| compound | space group | case | functional | volume [Å^3/atom] | experiment |
|---|---|---|---|---|---|
| AlIn2N2As | P3m1 | - | PBEsol | 17.0 | - |
| bismuth | P63/mmc | - | LDA | 29.2 | Bi (R-3m): volume = 34.99 Å³/atom (4 K, diffraction) |
| Na2Zn2O3 | P43212 | +1% biaxial strain in the (100) plane | r2SCAN | 12.8 | unstrained Na2Zn2O3 (P21/c): volume = 12.91 Å³/atom (diffraction) |
| Tl5Th3 | Cmcm | - | PBEsol | 27.5 | - |